DFT results

At the DFT-PBEsol level, Cd6SSe5 (space group C2/m) shows an enthalpy of formation of -0.49 eV atom⁻¹. According to MACE-MPA-0 (machine-learned potential), Ni2GaGe (space group P63/mmc) has an enthalpy of formation of -0.27 eV atom⁻¹. According to AM05, wurtz-stannite Ag2CdSiS4 (remark: doubtful: it includes the strain energy of another functional's geometry) has an enthalpy of formation of -0.41 eV atom⁻¹. At the DFT-r2SCAN level, Cu2GeSe3 (space group P31m) shows an enthalpy of formation of -0.21 eV atom⁻¹. Measurements on Cu2GeSe3 (Cc) find a formation enthalpy of -170 kJ/mol (at 298 K, by electromotive force measurements). According to optB88-vdW, Co2ZnSn (space group Fm-3m) (remark: doubtful: it includes the strain energy of another functional's geometry) has an enthalpy of formation of -0.01 eV atom⁻¹. According to DFT-PBEsol, InAlWO6 (space group P-31c) has an enthalpy of formation of -2.27 eV atom⁻¹. According to DFT-PBEsol, Au3Sn2Pb (space group R32) has an enthalpy of formation of -0.16 eV atom⁻¹. At the DFT-r2SCAN level, SrCuAs (space group P6_3/mmc) shows an enthalpy of formation of -0.95 eV atom⁻¹.